Calculated properties

BaGa2GeS6 (P1) was studied in DFT-HSE06, where its volume equals 23.9 Å³/atom. Within DFT-r2SCAN, BaAu2SiSe4 (I222) is found to have a volume of 27.8 Å³/atom. Within r²SCAN+rVV10, tetragonal CuIn3P2S2 (P-4m2) is found to have a volume of 23.2 Å³/atom. tetragonal La3Ta2N6 (I4/mmm) was studied in DFT-r2SCAN, where its volume equals 15.2 Å³/atom. As measured, it has a volume of 15.38 Å³/atom (293 K, diffraction). Within DFT-r2SCAN, CaNi4B (P6/mmm) is found to have a volume of 12.2 Å³/atom. As measured, it has a volume of 12.68 Å³/atom (diffraction). orthorhombic Co7Ge (Pmm2) was studied in DFT-r2SCAN, where its volume equals 11.0 Å³/atom. Within DFT-r2SCAN, monoclinic Co3Ir7 (C2/m) is found to have a volume of 13.4 Å³/atom. orthorhombic Ba2Sb2O7 (Imma) was studied in DFT-r2SCAN, where its volume equals 14.9 Å³/atom. monoclinic Th2PbC2 (C2/c) was studied in DFT-r2SCAN, where its volume equals 22.5 Å³/atom. rhombohedral SrZrN2 (R-3m) was studied in DFT-r2SCAN, where its volume equals 14.6 Å³/atom. Within r²SCANh, monoclinic BaPd3P2 (C2/m) is found to have a volume of 19.4 Å³/atom. hexagonal Er2Tc3Os (P63/mmc) was studied in DFT-r2SCAN, where its volume equals 17.8 Å³/atom. Al9Si2O16(BO3) (Cm) was studied in DFT-r2SCAN, where its volume equals 10.6 Å³/atom. Within DFT-r2SCAN, β-MoB is found to have a volume of 10.3 Å³/atom. Experimentally, MoB (I41/amd) has a volume of 10.23 Å³/atom (diffraction). rhombohedral SiAs (R3m) was studied in DFT-r2SCAN, where its volume equals 23.9 Å³/atom. Within DFT-r2SCAN, hexagonal LaPt6Ga4 (P-6m2) is found to have a volume of 16.8 Å³/atom.